First-principles data

Calculations on a 2D sheet of GePbTe₂Tl₂ (uniaxial ε = +1.2% along the shortest lattice translation) with DFT (PBE) (remark: doubtful) yield a density of states within about 0.2 eV of the Fermi level of 0.053 states/eV per atom.

Calculations on NiAs-type PtSn [P63/mmc] with r2SCAN meta-GGA yield a density of states within about 0.2 eV of the Fermi level of 0.350 states/eV per atom and a mean Fermi velocity of 10.15 10⁵ m/s.

With MS2, we obtain for monoclinic Ge₂IrMo [P2₁] a density of states within about 0.2 eV of the Fermi level of 0.617 states/eV per atom.

With r2SCAN meta-GGA, we obtain for W2IrCo5 [Amm2] a density of states within about 0.2 eV of the Fermi level of 0.528 states/eV per atom, a spin polarisation near the Fermi level of 14.71 % and a largest spin moment on one atom of 1.089 μB.

With LAK, we obtain for orthorhombic ordered Zr₀.₅Ti₀.₅Pb [Pmma] (uniaxially strained by +2% along [100]) a density of states within about 0.2 eV of the Fermi level of 0.386 states/eV per atom.

With r2SCAN meta-GGA, we obtain for TaNb2C3 [Immm] a density of states within about 0.2 eV of the Fermi level of 0.321 states/eV per atom.

With DFT (PBEsol), we obtain for tetragonal CaO₆Ru₂Sr [I4̄2m] (uniaxially strained by -3% along [110]) a density of states within about 0.2 eV of the Fermi level of 0.580 states/eV per atom, a spin polarisation near the Fermi level of -18.34 %, a largest spin moment on one atom of 0.782 μB, an energy relative to the unstrained cell of 8.779 meV/atom and a uniaxial stress, positive in tension of -8.205 GPa.

Calculations on rock-salt HfN [Fm-3m] with DFT (PBE) yield a density of states within about 0.2 eV of the Fermi level of 0.312 states/eV per atom.

Calculations on trigonal N₃Sc₂V [P3̄m1] (uniaxially strained by +1.2% along [112̄0]) with DFT-LDA yield a density of states within about 0.2 eV of the Fermi level of 0.278 states/eV per atom, an energy relative to the unstrained cell of 1.912 meV/atom and a uniaxial stress, positive in tension of 5.279 GPa.

With rev-vdW-DF2, we obtain for rammelsbergite (NiAs2) [Pnnm] (+0.8% biaxial strain in the (001) plane) a density of states within about 0.2 eV of the Fermi level of 0.425 states/eV per atom, an energy relative to the unstrained cell of 1.268 meV/atom and a mean in-plane stress, positive in tension of 1.457 GPa.

With DFT-LDA, we obtain for NaSrNbBiO6 [F-43m] (on the lattice of NaBaNbBiO6) a density of states within about 0.2 eV of the Fermi level of 0.180 states/eV per atom.

Calculations on monoclinic FeNi [C2/m] (uniaxially strained by -0.8% along [001]) with DFT (PBE) yield a density of states within about 0.2 eV of the Fermi level of 0.865 states/eV per atom, a mean Fermi velocity of 3.025 10⁵ m/s, a spin polarisation near the Fermi level of -62.66 %, a largest spin moment on one atom of 2.625 μB, an energy relative to the unstrained cell of 0.578 meV/atom and a uniaxial stress, positive in tension of -1.932 GPa. In the lab, unstrained Fe0.5Ni0.5 (alloy, Fm-3m) shows an ordered moment of 2.54 μB (single crystal, for Fe, 300 K, disordered, neutron scattering).

Calculations on tetragonal Pb₃Zn [I4/mmm] with DFT (PBE) yield a density of states within about 0.2 eV of the Fermi level of 0.544 states/eV per atom, a mean Fermi velocity of 9.304 10⁵ m/s and an energy relative to the Fm-3m structure of -3.56 meV/atom.

Calculations on B2 cobalt aluminide [Pm3̄m] ((001)-plane biaxial strain: +1%) with DFT (PBE) yield a density of states within about 0.2 eV of the Fermi level of 0.460 states/eV per atom, a mean Fermi velocity of 3.061 10⁵ m/s, an energy relative to the unstrained cell of 2.281 meV/atom and a mean in-plane stress, positive in tension of 3.134 GPa.

With PW91, we obtain for rhombohedral Fe₂NiRu [R3̄m] (at the lattice parameters of Fe₂CoNi) a density of states within about 0.2 eV of the Fermi level of 1.342 states/eV per atom, a mean Fermi velocity of 2.878 10⁵ m/s, a spin polarisation near the Fermi level of 4.89 % and a largest spin moment on one atom of 1.668 μB.

With TPSS, we obtain for tetragonal Co₂Ga₂Hf [I4/mmm] (at the lattice parameters of Co₂HfSi₂) a density of states within about 0.2 eV of the Fermi level of 0.516 states/eV per atom.

With revTPSS, we obtain for tetragonal FePdPt₂ [P4/mmm] a density of states within about 0.2 eV of the Fermi level of 0.942 states/eV per atom, a mean Fermi velocity of 3.396 10⁵ m/s, a spin polarisation near the Fermi level of -33.05 % and a largest spin moment on one atom of 3.278 μB.

Calculations on antiperovskite La3InO [Pm-3m] with WC yield a density of states within about 0.2 eV of the Fermi level of 0.620 states/eV per atom.

Calculations on monoclinic ordered Sn₀.₂₅Si₀.₇₅ [C2] (at the lattice parameters of GeSi₃) with DFT (PBE) yield a density of states within about 0.2 eV of the Fermi level of 0.216 states/eV per atom.

With DFT (PBEsol), we obtain for Nb3C2 [P63/mmc] a density of states within about 0.2 eV of the Fermi level of 0.675 states/eV per atom.

Calculations on RuIr [P-6m2] (-2.4% biaxial strain in the (0001) plane) with DFT (PBEsol) yield a density of states within about 0.2 eV of the Fermi level of 0.928 states/eV per atom, a mean Fermi velocity of 5.532 10⁵ m/s and a mean in-plane stress, positive in tension of -20.66 GPa.

Calculations on monoclinic rhodium silicide [P2₁/c] ((001)-plane biaxial strain: -2.25%) with DFT (PBE) yield a density of states within about 0.2 eV of the Fermi level of 0.113 states/eV per atom and a mean in-plane stress, positive in tension of -8.614 GPa.

Calculations on rhombohedral Au₄Fe [R3̄m] with DFT (PBE) yield a density of states within about 0.2 eV of the Fermi level of 0.599 states/eV per atom, a spin polarisation near the Fermi level of -50.88 % and a largest spin moment on one atom of 2.998 μB.

Calculations on PbSiC2 [Pmm2] with revTPSS yield a density of states within about 0.2 eV of the Fermi level of 0.300 states/eV per atom and a mean Fermi velocity of 8.208 10⁵ m/s.

Calculations on hexagonal ordered Hf₀.₅Zr₀.₅N [P6̄m2] (uniaxially strained by +3.6% along [0001]) with DFT (PBE) yield a density of states within about 0.2 eV of the Fermi level of 0.332 states/eV per atom, an energy relative to the unstrained cell of 22.44 meV/atom and a uniaxial stress, positive in tension of 16.40 GPa.

With PBE+D3, we obtain for hexagonal cadmium sulfide [P6̄m2] (remark: doubtful) a density of states within about 0.2 eV of the Fermi level of 0.140 states/eV per atom.

With r2SCAN meta-GGA, we obtain for cubic iron palladium [Pm3̄m] (remark: not the ground state) a density of states within about 0.2 eV of the Fermi level of 1.085 states/eV per atom, a mean Fermi velocity of 3.513 10⁵ m/s, a spin polarisation near the Fermi level of -72.23 %, a largest spin moment on one atom of 3.362 μB and an energy relative to the CuPt type structure of 17.84 meV/atom. In the lab, FePd (P4/mmm) shows an ordered moment of 3.01 μB (for Fe, extrapolated from room temperature to 0 K, by neutron diffraction).

Calculations on hexagonal HfLi₂MoO₄ [P6̄m2] with DFT-LDA yield a density of states within about 0.2 eV of the Fermi level of 0.646 states/eV per atom.

With WC, we obtain for CsCl-type lithium auride [Pm3̄m] a density of states within about 0.2 eV of the Fermi level of 0.249 states/eV per atom.

Calculations on rhombohedral vanadium sesquioxide [R3̄m] with DFT (PBE) yield a density of states within about 0.2 eV of the Fermi level of 0.423 states/eV per atom.

Calculations on orthorhombic CoHfSi₄ [Amm2] (at the lattice parameters of HfTiSi₄) with DFT (PBE) yield a density of states within about 0.2 eV of the Fermi level of 0.554 states/eV per atom.

Calculations on tetragonal mercurous tungstate [I4/mmm] with r2SCAN meta-GGA yield a density of states within about 0.2 eV of the Fermi level of 0.301 states/eV per atom.